DFT results

VNbO4 (space group No. 65) | LDA | calculated energy gap 0.00 eV
Mn2Pt3Si2 (space group Pbam) | PBE | formation enthalpy -0.46 eV per atom
BaPb (space group No. 63) | PET-OMat-S (machine-learned potential) | average volume per atom 43.0 Å³ per atom
CaIrO3-type Ga2O3 (space group Cmcm) | GFN1-xTB (tight binding) | ΔE relative to C2/m 351.8 meV/atom
Pd5CoSi2Ge (space group Amm2), -2% uniaxial strain along [100] | PET-OMat-S (machine-learned potential) | E_strain 1.330 meV/atom | σ (uniaxial, tension positive) -1.407 GPa
cubic BAs (space group No. 216) | GW (G0W0 from PBEsol) | calculated direct band gap 4.100 eV [observed: smallest direct gap = 4.12 eV (zinc blende, 300 K, spectroscopic ellipsometry)]
AgCuGeS3 (space group No. 8) | SevenNet-l3i5 (machine-learned potential) | formation enthalpy -0.27 eV per atom
SrZrN2 (space group No. 166), ε_biax = -2.4% in the (0001) plane | LDA | softest optical mode frequency at q = 0 (negative if unstable) 127.9 cm⁻¹
Mn2Fe5Pt (space group No. 38) | PBEsol | D_calc 10.42 g/cm^3 | mean NN distance 2.437 Å | a-axis length 4.013 Å | b-axis length 5.740 Å | length of lattice vector c 8.081 Å | avg. NN distance at the Pt site (14 neighbors) 2.651 Å
Mg2ZnO3 (space group No. 139), uniaxial strain ε = -1.6% along [100] | LAK | calculated direct band gap 4.450 eV
As (space group Imma), at 2 GPa | r2SCAN+rVV10 (remark: doubtful: it includes the strain energy of another functional's geometry) | H − H(Cmce) -23.55 meV/atom
BaSrTi2O6 (space group I4mm), +4.5% uniaxial strain along [100] | PBEsol (remark: doubtful) | shortest O nearest-neighbour distance 1.899 Å | longest O–neighbour distance in the first coordination sphere 2.004 Å
InGaO3 (space group No. 148) | PBEsol | electron effective mass 0.16 m0
Rb2PbSnIBr5 (space group No. 47) | PBEsol | average volume per atom 40.5 Å³ per atom
ilmenite-type MnNiO3 (space group No. 148), uniaxial strain ε = +4.5% along [1-100] | PBE (remark: not the ground state; doubtful: the gap is so narrow that the bands may be inverted) | electron effective mass 2.34 m0
Ti4CN3 (space group No. 12) | LDA | density of states within about 0.2 eV of the Fermi energy 0.376 states/eV per atom